Calculated properties

KLi6BiO6 [R-3m], neutral Li vacancy, 28-atom cell | HSE12s | calculated largest energy gap near the Fermi level: 2.768 eV | calculated E_gap (HOMO-LUMO): 0.000 eV | net spin magnetization integrated over the cell: 1 Bohr magnetons | max. atomic spin moment ms: 0.177 Bohr magnetons
Cs3ReO4 [Imm2], rhenium-site technetium, 1 in every 4 substituted | DD-r2SCANH | calculated largest energy gap near the Fermi level: 3.722 eV | calculated E_gap (HOMO-LUMO): 3.722 eV
GaAl7As4Sb4 [R3], neutral aluminum vacancy defect (site 1 of 3), cell size N_atoms = 32 | TASK | calculated largest energy gap near the Fermi level: 0.289 eV | calculated E_gap (HOMO-LUMO): 0.000 eV
HfSnSSe3 [P3m1], sulfur-site chlorine (next to 3 Sn), 1 in every 6 substituted | r2SCAN+D3(BJ)-ATM | calculated largest energy gap near the Fermi level: 0.336 eV | calculated E_gap (HOMO-LUMO): 0.000 eV
CuH6N2Br [C2/c] | DD-r2SCANH | calculated largest energy gap near the Fermi level: 4.912 eV | calculated E_gap (HOMO-LUMO): 4.912 eV
NaN3 [R-3m], nitrogen-site oxygen (4-fold site), 1 in every 39 substituted | PBEsol (remark: doubtful: the cell's symmetry or starting geometry may have kept it from a lower structure) | calculated largest energy gap near the Fermi level: 3.584 eV | calculated E_gap (HOMO-LUMO): 0.000 eV
LiYF4 [I4_1/a] | r2SCAN0 | calculated largest energy gap near the Fermi level: 11.54 eV | calculated E_gap (HOMO-LUMO): 11.54 eV [experiment: optical gap 10.5 eV (host band transition energy)]
cubic InN | HISS | calculated largest energy gap near the Fermi level: 1.312 eV | calculated E_gap (HOMO-LUMO): 1.312 eV [experiment: band gap 0.61 eV (zincblende, direct)]
InBr2 [Pnna], Ga substituting for In (4-fold site), 1 in 16 | r2SCAN+SOC | calculated largest energy gap near the Fermi level: 2.593 eV | calculated E_gap (HOMO-LUMO): 2.593 eV
Sr2CeO4 [Pbam] | HSE06 | calculated largest energy gap near the Fermi level: 4.243 eV | calculated E_gap (HOMO-LUMO): 4.243 eV
BeAl2SiN4 [I-42m], Cd substituting for Al, 1 in 16 | PBEsol | calculated largest energy gap near the Fermi level: 2.875 eV | calculated E_gap (HOMO-LUMO): 0.000 eV
Sr6GeO8 [Fm-3m], In substituting for Sr, 16.7% In | OFR2 | calculated largest energy gap near the Fermi level: 1.039 eV | calculated E_gap (HOMO-LUMO): 0.000 eV
MgZn2O3 [I4/mmm], zinc-site aluminum, doped with 25% aluminum | r2SCAN+D4 | calculated largest energy gap near the Fermi level: 1.326 eV | calculated E_gap (HOMO-LUMO): 0.000 eV [experiment: MgZn2O3 (alloy, P63mc): band gap 3.99 eV (film, optical transmission)]
ScInAl6N8 [P3m1] | N12-SX | calculated largest energy gap near the Fermi level: 2.711 eV | calculated E_gap (HOMO-LUMO): 2.711 eV
Be2Zn2STe3 [P-4m2], beryllium-site gold, 1 in every 8 substituted | LDA | calculated largest energy gap near the Fermi level: 0.986 eV | calculated E_gap (HOMO-LUMO): 0.000 eV
HgZn5Se3Te3 [P3m1], neutral Se vacancy (site 3 of 3), 36-atom cell | HSE06 | calculated largest energy gap near the Fermi level: 1.014 eV | calculated E_gap (HOMO-LUMO): 1.014 eV
W6PCl17 [Imm2], neutral chlorine vacancy defect (site 2 of 8), cell size N_atoms = 24 | optB88-vdW (remark: doubtful: the moment doesn't fit the electron count, so bands are partly filled on this k-mesh) | calculated largest energy gap near the Fermi level: 0.319 eV | calculated E_gap (HOMO-LUMO): 0.000 eV
PbP2O6 [P2_1/c], neutral hydrogen at an interstitial site, cell size N_atoms = 72 | vdW-DF | calculated largest energy gap near the Fermi level: 4.133 eV | calculated E_gap (HOMO-LUMO): 0.282 eV
BaMgGe [P213], neutral Mg interstitial, 24-atom cell | r2SCAN | calculated largest energy gap near the Fermi level: 0.345 eV | calculated E_gap (HOMO-LUMO): 0.000 eV
Bi2S3O12 [C2/c] | HSE06 | calculated largest energy gap near the Fermi level: 6.022 eV | calculated E_gap (HOMO-LUMO): 6.022 eV
CsKNiC4N4 [C2/c] | HSE03 | calculated largest energy gap near the Fermi level: 4.857 eV | calculated E_gap (HOMO-LUMO): 4.857 eV
K2NaInAs2 [C2/c] | GW (G0W0 from r2SCAN) | calculated largest energy gap near the Fermi level: 1.385 eV | calculated E_gap (HOMO-LUMO): 1.385 eV
Ca2BN2F [Pnma] | HSE06 | calculated largest energy gap near the Fermi level: 4.133 eV | calculated E_gap (HOMO-LUMO): 4.133 eV
In2GaAl3P6 [Pm], neutral native indium interstitial, cell size N_atoms = 24 | r2SCAN+rVV10 | calculated largest energy gap near the Fermi level: 0.563 eV | calculated E_gap (HOMO-LUMO): 0.000 eV
HgCr2O4 [Fd-3m] | r2SCAN | calculated largest energy gap near the Fermi level: 0.815 eV | calculated E_gap (HOMO-LUMO): 0.815 eV
Hf2TiSnS8 [P3m1], neutral tin-on-sulfur antisite (site 8 of 8), cell size N_atoms = 36 | M08-HX (remark: doubtful: the moment doesn't fit the electron count, so bands are partly filled on this k-mesh) | calculated largest energy gap near the Fermi level: 1.522 eV | calculated E_gap (HOMO-LUMO): 0.000 eV | net spin magnetization integrated over the cell: 1 Bohr magnetons | max. atomic spin moment ms: 0.122 Bohr magnetons
MgY2Te4 [I41/amd], Ag substituting for Mg, 1 in 4 | HSE06 | calculated largest energy gap near the Fermi level: 1.096 eV | calculated E_gap (HOMO-LUMO): 0.000 eV
ZnMoO4 [C2/m], oxygen-site fluorine (site 3 of 5), 1 in every 16 substituted | BEEF-vdW | calculated largest energy gap near the Fermi level: 2.862 eV | calculated E_gap (HOMO-LUMO): 0.449 eV [experiment: undoped ZnMoO4 (wolframite, P2/c): band gap 3.22 eV]
GaAl3B2P6 [C2], Si substituting for P (next to 2 Al and 2 B), 1 in 18 | r2SCAN | calculated largest energy gap near the Fermi level: 0.332 eV | calculated E_gap (HOMO-LUMO): 0.080 eV
TlNiGaF6 [P312], neutral lithium at an interstitial site, cell size N_atoms = 27 | DD-RSH-CAM | calculated largest energy gap near the Fermi level: 6.375 eV | calculated E_gap (HOMO-LUMO): 0.000 eV | net spin magnetization integrated over the cell: 5 Bohr magnetons | max. atomic spin moment ms: 1.870 Bohr magnetons
SrHfO3 [Cmcm], strontium-site ruthenium (4-fold site), 1 in every 8 substituted | TM (remark: doubtful) | calculated largest energy gap near the Fermi level: 0.943 eV [experiment: undoped SrHfO3 (cubic perovskite, Pm-3m): band gap 6.1 eV]
InGa7PSb7 [Cm] | HSE06 | calculated largest energy gap near the Fermi level: 0.750 eV | calculated E_gap (HOMO-LUMO): 0.750 eV